compound  space group  case  lab value  functional  result
Cd5S4Cl2  Cm  -  -  r2SCAN  r2SCAN high-frequency relative permittivity 4.62
triclinic potassium titanium oxide K5Ti3O8  P-1  -  -  r2SCAN+U  mass per unit volume 2.26 g/cm^3; signed distance to the hull of all other phases (positive above) 109 meV/atom
monoclinic calcium iridium silicide Ca2Ir2Si  C2/c  -  -  r2SCAN  mass per unit volume 8.12 g/cm^3; signed distance to the hull of all other phases (positive above) -88 meV/atom; N(E_F) 0.23 per eV per atom
cubic aluminum chromium sulfide AlCr5S8  F-43m  -  -  r2SCAN  maximum local magnetic moment 3.40 μ_B; volume magnetization μ_0M 0.78 T; E(lowest non-FM order) − E(FM) 56 meV per magnetic atom
orthorhombic lithium calcium germanide Li2CaGe  Pmmn  -  -  r2SCAN  mean atomic volume 21.0 Å³ per atom
pyrite-type NiSe2  -  -  -  r2SCAN  bulk modulus 73 GPa
hexagonal gadolinium nickel antimonide Gd2NiSb2  P63mc  -  -  r2SCAN  mean atomic volume 24.8 Å³ per atom
Hf2ZnBi2  Immm  -  -  PBE  net magnetization 0.00 Bohr magnetons per atom
CsLiHg2S3  P2221  -  -  r2SCAN  calculated bandgap energy 1.20 eV
orthorhombic rubidium manganese scandium sulfide RbMn2ScS4  Cmme  -  -  r2SCAN+rVV10  net magnetization 0.00 Bohr magnetons per atom
hexagonal gadolinium cobalt boride GdCo3B2  P6/mmm  -  -  r2SCAN  bulk modulus 205 GPa
orthorhombic Zr-Mo-Cd-Al compound Zr3MoCdAl2  Pmmm  -  -  r2SCAN  mean atomic volume 19.0 Å³ per atom
BaFeO3  P-3m1  -  BaFeO3 (perovskite type): density 6.303 g/cm³ (X-ray cell volume)  r2SCAN+U  mass per unit volume 6.25 g/cm^3; signed distance to the hull of all other phases (positive above) 17 meV/atom; N(E_F) 0.09 per eV per atom
cubic thallium tin bromide Tl2SnBr6  Fm-3m  -  -  r2SCAN+rVV10  enthalpy of formation -0.89 eV atom⁻¹
CoVF8  P21  transition: Néel  -  r2SCAN+U fit to orders, Monte Carlo  T_N (fit to magnetic configurations) 163 K
tetragonal potassium zinc fluoride K2ZnF4  I-42m  -  K2ZnF4 (I4/mmm): volume 15.42 Å³/atom (diffraction)  r2SCAN+U  mean atomic volume 23.6 Å³ per atom
tetragonal iron chloride FeCl2  P42/nmc  -  FeCl2 (R-3m): formation enthalpy -341.79 kJ/mol (298.15 K)  r2SCAN+U+rVV10  enthalpy of formation -1.13 eV atom⁻¹
triclinic Na2(HSO4)2·H2O  P1  -  -  r2SCAN+rVV10  net magnetization 0.00 Bohr magnetons per atom
BiNbO3Se  P21/m  -  -  PBE  enthalpy of formation -1.78 eV atom⁻¹
Ba2PbTeO6  C2/m  -  -  r2SCAN  mass per unit volume 7.21 g/cm^3; signed distance to the hull of all other phases (positive above) -17 meV/atom; cohesive energy E_c 4.73 eV atom⁻¹
orthorhombic rubidium palladium hydride RbPdH  Cmcm  -  -  r2SCAN  enthalpy of formation -0.26 eV atom⁻¹
orthorhombic barium nickel germanide BaNiGe  Pnma  -  -  r2SCAN  modulus of rigidity (G) 22 GPa; modulus of elasticity 57 GPa
hexagonal Ti-Nb-Ga compound Ti2Nb3Ga3  P63/mcm  -  -  r2SCAN  net magnetization 0.00 Bohr magnetons per atom
cubic tungsten aluminum germanide W6AlGe  Pm-3  -  -  PBE  enthalpy of formation 0.03 eV atom⁻¹
rhombohedral CdGeN2  R-3m  -  -  HSEsol  net magnetization 0.00 Bohr magnetons per atom
monoclinic barium cobalt ruthenium oxide Ba2CoRuO6  C2/m  -  -  r2SCAN  enthalpy of formation -2.10 eV atom⁻¹
orthorhombic iron rhodium chloride Fe2RhCl6  Pnnm  -  -  a study of an altermagnet's splitting in HSE06 (with r2SCAN+rVV10's k-mesh correction)  HSE06-calculated average altermagnetic (AM) splitting of opposite-spin bands 0.032 eV
cubic Zr-V-Sn compound ZrV2Sn  Fm-3m  -  -  r2SCAN  enthalpy of formation -0.37 eV atom⁻¹
rhombohedral thallium zinc platinum sulfide Tl2Zn2Pt3S6  R-3m  -  -  HSE06  calculated bandgap energy 1.36 eV
trigonal LiAlGeN2  P-3m1  -  -  r2SCAN+rVV10  bulk modulus 66 GPa
triclinic Hf7O8N4  P1  -  -  PBE  mass per unit volume 10.29 g/cm^3; cohesive energy E_c 7.53 eV atom⁻¹
monoclinic cesium rubidium iodide Cs2RbI3  C2/m  -  -  HSEsol  calculated direct band gap 4.82 eV; calculated E_g^SOC 4.48 eV; mass per unit volume 3.76 g/cm^3; signed distance to the hull of all other phases (positive above) 2 meV/atom